Calculated properties

Within LDA, orthorhombic silicon diselenide in Ibam (-1.5% biaxial strain parallel to (100)) (remark: doubtful: it relaxed to a cell whose proportions differ from the given one's by over 8%) is found to have an atomic volume of 24.8 Å³ per atom. In experiments on unstrained SiSe2 (Ibam), the volume is 28.25 Å³/atom (diffraction). Within SevenNet-l3i5 (machine-learned potential), Al₃GaN₄ in P-43m is found to have an atomic volume of 10.9 Å³ per atom. zirconium titanate (ZrTiO₄) in Pmn2₁ (+2% uniaxial deformation along [100]) was studied in PBE, where its atomic volume equals 19.4 Å³ per atom. AlKTe₂ in I4/mcm (+2% biaxial strain parallel to (001)) was studied in MACE-MPA-0 (machine-learned potential), where its atomic volume equals 35.1 Å³ per atom. pyrochlore bismuth pyrotitanate was studied in LAK, where its atomic volume equals 12.9 Å³ per atom. Al₂In₅N₅Sb₂ in R3m was studied in PBEsol, where its atomic volume equals 18.1 Å³ per atom. Within PBE, Co₂RuSi₅Tm₂ in Ibam is found to have an atomic volume of 15.1 Å³ per atom. HfZrO4 in P-4m2 (+3% biaxial strain in the (001) plane) was studied in PET-OMat-S (machine-learned potential), where its atomic volume equals 12.0 Å³ per atom. Within SevenNet-l3i5 (machine-learned potential), Au₃BiIn in P2/m (-3% biaxial strain parallel to (001)) is found to have an atomic volume of 24.4 Å³ per atom. Within PBE+D3(BJ), In2SbBi in P4mm is found to have an atomic volume of 28.5 Å³ per atom. Within PBEsol, Ba₂HfO₆Zr in P4/mmm (-1.6% biaxial strain parallel to (110)) is found to have an atomic volume of 14.1 Å³ per atom. Within PBEsol, Al8AsP3Sb4 in R3m (+1% uniaxial strain along [11-20]) is found to have an atomic volume of 25.1 Å³ per atom.